1. CsFeTe2 [#12]: r²SCAN+rVV10 density 5.07 g/cm³, cohesive energy 3.35 eV/atom
2. Mn3Ni [#225]: DFT-r2SCAN calculated band gap 0.0 eV
3. NaYS2 [#166]: HSEsol volume 22 Å³ per atom [observed: volume 22.49 Å³/atom (302 K, diffraction)]
4. Cs2NaRuCl6 [P-3m1]: DFT-r2SCAN formation energy -1.7 eV per atom
5. KNaBe2H6 [#139]: DFT-r2SCAN density 1.19 g/cm³, cohesive energy 2.60 eV/atom
6. VBr3 [#167]: r²SCAN+U+rVV10 volume 25 Å³ per atom
7. ordered PbSe0.5S0.5 [#166]: DFT-HSE06 calculated band gap 0.8 eV [observed: PbSe0.5S0.5 (alloy, Fm-3m): band gap 0.33 eV (300 K)]
8. Co3Fe3O8 [R-3m]: DFT-r2SCAN formation energy -1.5 eV per atom